Simulation summary

| Formula | Symmetry | System | Theory | Remark | Result | experiment |
|---|---|---|---|---|---|---|
| Sc3Al2N5 | C2/m | (100) surface, 4.4 Å film | GGA-PBEsol | - | surface energy σ 3.35 J/m² | - |
| monoclinic SnGeF4 | P21 | - | r²SCAN+rVV10+SOC | doubtful | electron band mass 0.99 m0 | - |
| monoclinic MgSn2O3 (010) | P21/m | thickness t = 6.0 Å | GGA-PBEsol | - | VBM depth below vacuum 4.57 eV | - |
| monoclinic Fe2Ni2AuCu | Pm | zinc replacing gold, 16.7% Zn-doped | GGA-PBE | - | a-axis lattice constant 4.466 angstrom; cell length b 2.630 angstrom; unit cell dimension c 6.416 angstrom; ⟨d⟩ from the doped site to its 12 NNs 2.618 angstrom; volume change per atom -1.284 % | - |
| trigonal Ti3S5Se | P3m1 | chlorine replacing sulfur (site 2 of 5), substitution level 1/20 | r²SCAN+D3(BJ) | - | mean density of states in a window of roughly ±0.4 eV centred on EF 0.223 states/eV per atom | - |
| monoclinic In3Al2PAs4 (010) | Cm | thickness t = 4.2 Å | GGA-PBE | - | EA 3.61 eV | - |
| rhombohedral GeBi2Te4 | R-3m | ultrathin sheet, 2L | r²SCAN | - | EA 4.25 eV | - |
| rhombohedral AlB4As5 (11-20) | R3m | thickness t = 3.5 Å | PET-OMat-S (machine-learned potential) | - | surface energy σ 0.70 J/m² | - |
| trigonal Ga2SeS | P3m1 | ultrathin sheet, 3L | HSE06@PBE | doubtful | VBM depth below vacuum 5.56 eV | - |
| trigonal BAlAsSb (11-20) | P3m1 | thickness t = 7.5 Å | LDA | - | theoretical minimum direct energy gap 0.477 eV | - |
| monoclinic LiSrSbS3 | P21/c | cobalt replacing lithium, substitution level 1/4 | AM05 | - | total spin moment per cell 2.005 Bohr magnetons; max. atomic spin moment ms 1.755 Bohr magnetons | - |
| rhombohedral InGaZnO4 | R3m | aluminum replacing indium, substitution level 1/4 | GGA-PBEsol | - | a-axis lattice constant 3.269 angstrom; unit cell dimension c 25.68 angstrom; ⟨d⟩ from the doped site to its 6 NNs 1.987 angstrom; volume change per atom -3.326 % | - |
| tetragonal Cd5Se4Te (100) | I-4m2 | thickness t = 6.7 Å | GGA-PBE | - | EA 4.17 eV | - |
| rutile VO2 | - | - | GGA-PBE | - | mean density of states in a window of roughly ±0.2 eV centred on EF 0.478 states/eV per atom; degree of spin polarisation around EF 97.18 %; max. atomic spin moment ms 1.016 Bohr magnetons | - |
| monoclinic GeSi7 | Pm | phosphorus replacing silicon (site 7 of 7), substitution level 1/28 | PET-OMat-S (machine-learned potential) | - | energy of substitution 0.05 eV | - |
| monoclinic InSe | - | - | r²SCAN+D3(BJ) | - | volume per atom 26.9 Å³ per atom | - |
| FeSi-type RuSi | - | - | PBE0 | doubtful: the step to a band edge, which was taken from another method's bands, may not hold here | theoretical minimum direct energy gap 1.405 eV | band gap 0.26 eV (electrical transport) |
| rhombohedral TaVC2 (11-20) | R-3m | thickness t = 9.2 Å | PET-MAD-S 1.6 (machine-learned potential) | - | surface energy σ 3.50 J/m² | - |
| trigonal TaMoS3Te | P3m1 | neutral antisite tellurium on the molybdenum sublattice, 24-atom cell, chemical potentials of the pure elements | PBE+D3(BJ) | - | formation enthalpy 4.19 eV | - |
| MgZnO2 | P4/mmm | neutral Mg-on-Zn antisite, under -0.75% of biaxial strain in the (001) plane, 32-atom cell | GGA-PBEsol | - | theoretical largest eigenvalue gap in the neighborhood of the Fermi level 1.880 eV; theoretical energy gap between occupied and unoccupied states 1.880 eV | Mg0.5Zn0.5O (alloy): band gap 4.5 eV (film) |
| TiCu | - | (11-20) slab, thickness ≈ 8 Å, Nb substituted for the outermost Ti | GGA-PBE | - | mean density of states in a window of roughly ±0.2 eV centred on EF 1.070 states/eV per atom | - |
| rhombohedral TaSiC2 (11-20) | R3m | thickness t = 6.4 Å | LDA | doubtful: it includes the strain energy of another functional's geometry | surface energy σ 2.28 J/m² | - |
| wurtzite GaP (10-10) | - | thickness t = 6.7 Å | GGA-PBE | - | EA 3.77 eV | GaP (cubic, F-43m): electron affinity 3.8 eV |
| zinc blende GaN (110) | - | thickness t = 8.0 Å | GGA-PBEsol | - | VBM depth below vacuum 5.81 eV | GaN (P63mc): ionisation energy 7.5 eV (p-type; sum of electron affinity and band gap) |
| InGaTe2 | R-3m | neutral In vacancy, 28-atom cell | MS2 | doubtful | mean density of states in a window of roughly ±0.4 eV centred on EF 0.320 states/eV per atom | - |
| trigonal Ta2CuS4 | P3m1 | - | r²SCAN | doubtful | mean density of states in a window of roughly ±0.4 eV centred on EF 0.337 states/eV per atom | - |
| In6PAs5 | Cm | neutral P-on-As antisite (site 4 of 5), 36-atom cell, from the pure elements | SevenNet-0+D3(BJ) (machine-learned potential) | - | formation enthalpy 0.00 eV | - |
| orthorhombic FeNiTlTeS | C2221 | - | GGA-PBEsol | not the ground state | formation enthalpy -0.24 eV per atom | - |
| monoclinic NaAgO2 (100) | C2/m | thickness t = 8.4 Å | PBEsol+D3(BJ) | - | theoretical minimum direct energy gap 0.925 eV | - |
| rhombohedral IrCo (11-20) | R-3m | thickness t = 7.8 Å | LDA | doubtful | magnetic moment per atom 0.66 Bohr magnetons per atom | - |
| orthorhombic WMo2Si6 | C222 | aluminum replacing silicon (next to 2 Mo, 5 Si and 3 W), 16.7% Al-doped | LDA (VWN) | - | theoretical energy gap between occupied and unoccupied states 0.000 eV | - |
| cubic LiMg2Pt (110) | Fm-3m | thickness t = 4.5 Å | GGA-PBEsol | - | surface energy σ 1.03 J/m² | - |